DFT results

vdW-DF gives ferroelectric LiNbO3 [R3c] a cell volume per atom of 11.3 Å³ per atom. When LiNbO3 (R3c) is measured, the volume is 10.61 Å³/atom (293 K, diffraction).
PBE predicts that rock-salt MgS [Fm-3m] has a cell volume per atom of 17.9 Å³ per atom. Experiment gives it a volume of 17.61 Å³/atom (diffraction).
LDA gives ordered ZnSiSe1.5Te1.5 [Cm] a cell volume per atom of 23.7 Å³ per atom.
MACE-MPA-0 (machine-learned potential) gives ordered In0.5Al1.5O3 [Cm] (+1.6% isotropic strain within the (010) plane) a cell volume per atom of 11.1 Å³ per atom.